{"compound": "Ru3Sr4O12", "space_group": "R-3", "method": "DFT-r2SCAN", "formation energy [eV per atom]": -2.1}
{"compound": "ordered GaSb0.125As0.875", "space_group": "F-43m", "method": "HSE06 with spin-orbit coupling where it matters, at 300 K", "hole density-of-states effective mass (HSE06) [mₑ]": 0.54}
{"compound": "silicon carbide", "space_group": "P-6m2", "method": "DFT-HSE06", "calculated smallest valence-to-conduction band separation at the same k-point [eV]": 3.00, "crystallographic density Dx [g/cm^3]": 3.18, "observed": "SiC (3C, F-43m): smallest direct gap = 6.0 eV (298 K); SiC (phase not stated, 6-layer polytype): density = 3.22 g/cm³ (ceramic, hot-pressed armor grade SiC-N, mixed 6H, 15R, 3C polytypes)"}
{"compound": "PaTh7Ba24SbS55", "space_group": "Cm", "method": "r2SCAN+rVV10", "volume [Å³ per atom]": 28}
{"compound": "Ba14Ag14Sb13P", "space_group": "P-6", "method": "HSEsol", "calculated band gap [eV]": 0.5}
{"compound": "HfCs2I4Br2", "space_group": "Imm2", "method": "r2SCAN+rVV10", "net spin moment [μ_B/atom]": 0.0}
{"compound": "TlNi17Nb3Ta2Sb2", "space_group": "P4/mmm", "method": "DFT-r2SCAN", "crystallographic density Dx [g/cm^3]": 9.85, "energy above the lowest-energy combination of other phases [meV per atom]": 29, "cohesive energy [eV per atom]": 5.12, "density of states at the Fermi level [per eV per atom]": 0.39}
{"compound": "low-temperature monoclinic BaBiO3", "space_group": "P21/c", "method": "DFT-r2SCAN", "volume [Å³ per atom]": 17, "observed": "volume = 16.36 Å³/atom (diffraction)"}